| compound | symmetry | system | measured | functional | remark | result |
|---|---|---|---|---|---|---|
| orthorhombic CoFeB2 | Amm2 | - | - | r2SCAN meta-GGA | - | lowest ω_opt(Γ) (< 0 if imaginary) 218.7 cm-1 |
| AgRhS2 | R-3m | - | - | r2SCAN meta-GGA | - | hole conductivity effective mass (directional harmonic mean) 0.936 m₀ |
| tetragonal WMoVCrC2 | P4mm | - | - | r2SCAN meta-GGA | - | density of states within about 0.2 eV of the Fermi energy 0.439 states/eV per atom |
| rhombohedral Zn2AgB | R3m | - | - | PET-OMat-S (machine-learned potential) | - | bulk modulus 91 GPa |
| tetragonal In6ZnGeN8 | P-42m | - | - | PET-OMAD-S (machine-learned potential) | - | lowest ω_opt(Γ) (< 0 if imaginary) 86.47 cm-1 |
| rhombohedral ordered In0.75Al0.25P | R3m | shear strain of +2.25% between the [11-20] and [0001] directions | In0.75Al0.25P (alloy, P63mc): band gap = 2.05 eV (nanostructure, 300 K, cathodoluminescence) | r2SCAN meta-GGA | - | calculated band gap 1.5 eV |
| CuAu-ordered Ga0.5Al0.5N | - | under 6 GPa pressure | - | HSE06 hybrid DFT | - | calculated band gap 4.4 eV |
| tetragonal Fe3GaAl2 | P4/mmm | - | - | HSE03 | doubtful: it relaxed to a cell whose proportions differ from the given one's by over 8% | mean atomic volume 14 Å^3/atom |
| monoclinic ordered Ga2Te0.5S1.5Se | Cm | - | - | WC | - | CBM effective mass 0.45 m₀ |
| WAlO4 | Cmmm | -4.5% uniaxial strain along [001], other dimensions held | - | DFT (PBEsol) | - | lowest ω_opt(Γ) (< 0 if imaginary) 115.8 cm-1 |
| rhombohedral CsLaS2 | R3m | - | - | HSE06 hybrid DFT | - | mean atomic volume 33 Å^3/atom |
| tetragonal ordered Ga0.25Al0.75N | P-4m2 | -3.6% (001) biaxial strain | - | r2SCAN meta-GGA | - | lattice constant a 3.003 Å; c lattice constant 9.106 Å; ρ_calc 4.180 g/cm³; mean nearest-neighbor separation 1.876 Å; d_min(Al–first shell) 1.865 Å; maximum distance from Al to its first-shell neighbors 1.874 Å |
| VPd2Ag | P4/mmm | - | - | DFT (PBEsol) | - | ρ_calc 10.57 g/cm³; mean nearest-neighbor separation 2.658 Å; lattice constant a 2.751 Å; c lattice constant 7.713 Å; mean distance between the silver site and the 12 closest atoms 2.822 Å |
| tetragonal ZnPb4Se2Te3 | I-4m2 | - | - | MACE-MPA-0 (machine-learned potential) | - | E_form -0.3 eV/atom |
| orthorhombic VRu3O8 | Immm | - | - | r2SCAN meta-GGA | - | mean atomic volume 10 Å^3/atom |
| rhombohedral NbTe2 (niobium(IV) telluride) | R3m | - | NbTe2 (C2/m): volume = 26.20 Å³/atom (diffraction) | r²SCAN+D3(BJ) | - | mean atomic volume 27 Å^3/atom |
| tetragonal B4P2AsSb | P-4m2 | - | - | DFT (PBEsol) | - | CBM effective mass 0.30 m₀ |
| γ-copper monobromide | F-43m | - | volume = 23.03 Å³/atom (diffraction) | GFN1-xTB (tight binding) | - | mean atomic volume 25 Å^3/atom |
| monoclinic ordered Mg0.25Cd0.5Zn0.25O | Cm | - | - | r2SCAN meta-GGA | - | lattice constant a 11.22 Å; cell length b 3.364 Å; c lattice constant 5.948 Å; ρ_calc 5.680 g/cm³; mean nearest-neighbor separation 2.023 Å; lattice parameter β (conventional cell) 99.75 degrees |
| monoclinic GaClBrI | P2_1/m | - | - | HSE06+D3 | - | mean atomic volume 40 Å^3/atom |
| ScInAl2N4 | P-4m2 | +1.2% biaxial strain in the (100) plane | - | DFT (PBEsol) | - | lowest ω_opt(Γ) (< 0 if imaginary) 115.1 cm-1; directionally averaged lattice thermal conductivity κL at 300 K 57.46 W m⁻¹ K⁻¹; lattice thermal conductivity κ⊥ (normal to c) at 300 K 74.68 W m⁻¹ K⁻¹; κph ∥ c at 300 K 23.02 W m⁻¹ K⁻¹; isotopically pure lattice thermal conductivity κ_pure at 300 K, averaged over x, y and z 57.66 W m⁻¹ K⁻¹ |
| tetragonal BaCaGa | I4mm | - | - | HISS+SOC | - | density of states within about 0.2 eV of the Fermi energy 0.677 states/eV per atom; mean Fermi speed 4.547 10⁵ m/s |
| cubic AgNi4Sn | F-43m | constrained to the AgCu4Sn lattice | - | optB86b-vdW | - | calculated band gap 0.0 eV |
| monoclinic KRbNa2ZrTe4 | P2 | - | - | SG4 | - | hole conductivity effective mass (directional harmonic mean) 0.889 m₀ |